Formula & Symmetry & System & Method & Result & experiment \\
\hline
trigonal CIn$_{18}$N$_{17}$Ti$_{36}$ & P-3m1 & spin-unpolarized & r2SCAN & energy of formation -1.19 eV per atom & - \\
antifluorite Rb2Se & Fm-3m & (111) surface & r2SCAN & surface energy 0.16 J/m² & - \\
rhombohedral AsHf$_2$Te$_2$ & R-3m & - & r²SCAN+rVV10, quasi-harmonic to first order & mean linear thermal expansion at 300 K by r2SCAN 10.2 10⁻⁶/K; mean linear thermal expansion from 300 to 1000 K by r2SCAN 10.5 10⁻⁶/K; mean Grüneisen parameter at 300 K by r2SCAN 0.72; thermal pressure coefficient at 300 K by r2SCAN 1.12 MPa/K; thermal expansion along a at 300 K by r2SCAN 10.2 10⁻⁶/K; thermal expansion along b at 300 K by r2SCAN 10.2 10⁻⁶/K & - \\
rhombohedral S$_4$SeZn$_5$ & R3m & - & r²SCAN+rVV10 & shear modulus 34 GPa; Young's modulus 89 GPa & - \\
cubic GaMo$_4$Se$_4$Te$_4$ & F-43m & - & r2SCAN & volume 23.8 Å³ per atom & volume = 23.03 Å³/atom (diffraction) \\
orthorhombic Ir$_2$W & Pnma & (100) face & r2SCAN & work function 5.00 eV & - \\
Sc2Ni3Ir & R-3m & (10-11) surface, no spin & r2SCAN & work function 3.35 eV & - \\
triclinic N$_4$Sr$_4$Ti & P-1 & - & r2SCAN & energy of formation -1.15 eV per atom & - \\
cubic C$_{27}$CoSi$_{26}$ & F-43m & - & r2SCAN & volume 10.3 Å³ per atom & - \\
monoclinic dibismuth tetroxide & C2/c & - & a fit to the RPA's screening (on r²SCAN's bands) & inverse range of the screening 1.33 Å⁻¹ & - \\
LiSi & I41/a & (211) surface & r2SCAN & work function 3.37 eV & - \\
tetragonal Cu$_4$LaPd$_8$ & I4/mmm & - & r2SCAN & density 10.44 g/cm³; energy above competing phases -3 meV/atom; cohesive energy 4.36 eV/atom; states at Fermi level 0.37 per eV per atom & - \\
orthorhombic OSb$_2$Sr$_3$ & Cmcm & - & r²SCAN+rVV10 & elongation of the equilibrium shape 1.03; flatness of the equilibrium shape 1.24; share of the equilibrium shape on its main form of face 24 %; mean surface energy of the equilibrium shape 0.677 J/m²; formation energy of a 5 nm particle -1.561 eV per atom; sphericity of the equilibrium shape 0.95 & - \\
tetragonal PbTi$_4$ & I4/m & (100) face & r2SCAN & surface energy 1.58 J/m² & - \\
orthorhombic GaNO$_2$Zn$_2$ & Cmc2$_1$ & - & r2SCAN & electronic permittivity by r2SCAN 4.70 & - \\
SrLaInO4 & Pca21 & (001) surface & r2SCAN & surface energy 1.02 J/m² & - \\